Computed values

* Lu2InBiO6 in R3, no. 146: r2SCAN+rVV10 cell volume per atom 14.0 Å³/atom
* Rh2Ni2Mg3In in Fmmm: MACE-MPA-0 (machine-learned potential) cell volume per atom 15.2 Å³/atom
* Cu2PbTe3 in Imm2, no. 44: SevenNet-0 (machine-learned potential) (remark: doubtful: it relaxed to a cell whose proportions differ from the given one's by over 8%) cell volume per atom 30.7 Å³/atom
* BSi2As in I-42d, no. 122, at 4.5 GPa: r2SCAN0 cell volume per atom 15.5 Å³/atom
* ScAgCuZn in F-43m: LAK cell volume per atom 17.0 Å³/atom
* SbGaO3 in Pcca, no. 54: DFT-PBEsol cell volume per atom 13.3 Å³/atom
* silver aluminium diselenide in R-3m, no. 166: DFT-r2SCAN cell volume per atom 20.1 Å³/atom [experiment: AgAlSe2 (I-42d): volume 23.83 Å³/atom (diffraction)]
* AcCuF6 in C2/m, no. 12, at 2.5 GPa: DFT-PBEsol cell volume per atom 12.3 Å³/atom
* Pb2LaNbO6 in I4/m: DFT-HSE06 cell volume per atom 15.3 Å³/atom
* CuCdAlTe3 in Cm, no. 8: MACE-MPA-0 (machine-learned potential) cell volume per atom 30.9 Å³/atom
* NbRuPd in P6_3/mmc, no. 194: DFT-PBEsol cell volume per atom 15.1 Å³/atom
* Zr2Pd in C2/m, no. 12: PET-OMat-S (machine-learned potential) cell volume per atom 20.1 Å³/atom [experiment: Zr2Pd (I4/mmm): volume 19.87 Å³/atom (diffraction)]
* Cd2Mg3S2Te3 in R3m: PET-MAD-S 1.6 (machine-learned potential) cell volume per atom 29.9 Å³/atom
* CsKTlTaSe4 in I222, no. 23: DFT-PBEsol cell volume per atom 33.4 Å³/atom
* Ca2Y2AgAuTe6 in Amm2, no. 38, +2% biaxial strain in the (001) plane: PET-OMat-S+D3(BJ) (machine-learned potential) cell volume per atom 28.7 Å³/atom
* Pb4SSe2Te in Cmmm, no. 65: DFT-HSE06 cell volume per atom 29.9 Å³/atom
* Cu2Ga3 in P-3m1, no. 164, +1.5% uniaxial strain along [0001]: DFT-r2SCAN cell volume per atom 15.0 Å³/atom
* RbKTl2Br4 in P2/m: DFT (LDA) cell volume per atom 34.2 Å³/atom
* SrSi2-type barium silicide: DFT (LDA) cell volume per atom 24.1 Å³/atom [experiment: BaSi2 (P-3m1): volume 25.20 Å³/atom (diffraction)]
* YScAg3 in Cmcm: r2SCAN-L cell volume per atom 21.0 Å³/atom
* Ti2VZn in Cmmm, no. 65: DFT-r2SCAN cell volume per atom 15.3 Å³/atom
* Ga2B4As3Sb3 in P3m1, no. 156: DFT-HSE06 cell volume per atom 18.8 Å³/atom
* CsRb3Br3I in Amm2, no. 38: AM05 cell volume per atom 46.7 Å³/atom
* NbTiGe in P-62m, no. 189: MACE-MPA-0 (machine-learned potential) cell volume per atom 16.3 Å³/atom